DFT results

Rh-Cu-Ga compound RhCu₂Ga [No. 123], ε = +3% along [110], all other strain components zero
functional: r2SCAN meta-GGA
remark: without LO-TO splitting
highest optical phonon frequency at Γ: 231 cm^-1

zinc-blende SiGe [F-43m], +0.75% uniaxial strain along [110]
functional: Tersoff (force field)
remark: without LO-TO splitting
highest optical phonon frequency at Γ: 446 cm^-1
measured: Si0.5Ge0.5 (diamond-type random alloy, Fd-3m): highest zone-centre phonon 490 cm⁻¹ (film, 300 K, Raman scattering)

niobium arsenide (NbAs) [No. 109]
functional: r2SCAN meta-GGA
remark: without LO-TO splitting
highest optical phonon frequency at Γ: 268 cm^-1
measured: highest zone-centre phonon 275 cm⁻¹ (body-centred tetragonal, non-centrosymmetric (C4v), single crystal, 300 K, Raman spectroscopy)

C6 Si5 W1 [No. 156]
functional: PET-MAD-S 1.6 (machine-learned potential)
remark: without LO-TO splitting
highest optical phonon frequency at Γ: 887 cm^-1

Ag1 Ba2 Cu1 F2 Te2 [No. 115], at 1 gigapascals
functional: GGA-PBEsol
remark: without LO-TO splitting
highest optical phonon frequency at Γ: 246 cm^-1

La1 O6 Ra2 Sb1 [No. 148], -1.5% axial strain in the [112̄0] direction
functional: GGA-PBEsol
remark: without LO-TO splitting
highest optical phonon frequency at Γ: 707 cm^-1

Al1 B1 P2 [No. 156]
functional: HSE06 hybrid DFT
remark: without LO-TO splitting
highest optical phonon frequency at Γ: 753 cm^-1

titanium tin oxide (Ti₃SnO₈) [No. 215]
functional: HSE12s+SOC
remark: without LO-TO splitting
highest optical phonon frequency at Γ: 830 cm^-1